Simulation summary

compound; space group; case; theory; volume [Å³/atom]; lab value
InAuNiSn; No. 156; -; HSEsol+SOC; 18.8; -
TiNBr (titanium nitride bromide); No. 166; -1% axial strain in the [11-20] direction; optB88-vdW; 16.4; unstrained TiNBr (Pmmn): volume = 18.26 Å³/atom (diffraction)
In8P7As; F-43m; -; r2SCAN+D4; 25.8; -
KS (dipotassium disulfide); No. 194; -; AM05; 30.6; -